DFT results

We ran r2SCAN on YAgSe2 (P-421m, No. 113) and found that its formation energy per atom is -1.4 eV/atom.
We ran PBEsol on YCoIn (C2/m) and found that its formation energy per atom is -0.3 eV/atom.
When MnCo3 (P-6m2, No. 187) is calculated with PET-OMat-S (machine-learned potential), the atomic volume is 11 Å^3/atom.
When Pd3Cu3Sn2 (Pmmm) is calculated with TM, the density of states N(E) averaged over approximately E_F ± 0.2 eV is 0.413 states/eV per atom.
We ran r2SCAN on BaZn2Bi2 (I4/mmm, No. 139) (uniaxial strain ∥ [110]: +0.5%) (remark: doubtful: the k-mesh, or the interpolation on it, may be too coarse) and found that its mean transverse normal strain is -0.238 %.
When rhombohedral barium bismuth oxide (R-3, No. 148) is calculated with HSE06, the lattice parameter a is 6.176 Å, the cell length c is 14.93 Å, the mass density is 7.964 g/cc, the mean nearest-neighbour distance is 2.250 Å, the minimum distance from Bi to its nearest neighbors is 2.111 Å and the maximum first-shell Bi–neighbour separation r_max is 2.303 Å. In experiments on it, a = 6.173, c = 15.015 Å (diffraction). In experiments on BaBiO3 (orthorhombic), the density is 7.88 g/cm³.
We ran WC on Ga2AlP3 (Cm, No. 8) ((010) biaxial strain, ε = +1%) and found that its electron effective mass m* is 0.28 mₑ.
When FeIn4 (Im-3m) is calculated with PBEsol, the formation energy per atom is 0.0 eV/atom.
When AgCo3Al4 (P4/mmm, No. 123) is calculated with r²SCAN+rVV10, the formation energy per atom is -0.4 eV/atom.
We ran mBEEF on gadolinium orthogallate (GdGaO3) (Pm-3m, No. 221) and found that its atomic volume is 11 Å^3/atom.
When Zr2RuSi2 (Immm, No. 71) is calculated with MS1, the density of states N(E) averaged over approximately E_F ± 0.2 eV is 0.533 states/eV per atom.
When rhombohedral perovskite lanthanum gallium oxide (under 4.5 GPa) is calculated with SevenNet-l3i5+D3(BJ) (machine-learned potential), the atomic volume is 12 Å^3/atom. In experiments on LaGaO3 (R-3c) at ambient pressure, the volume is 11.91 Å³/atom (diffraction).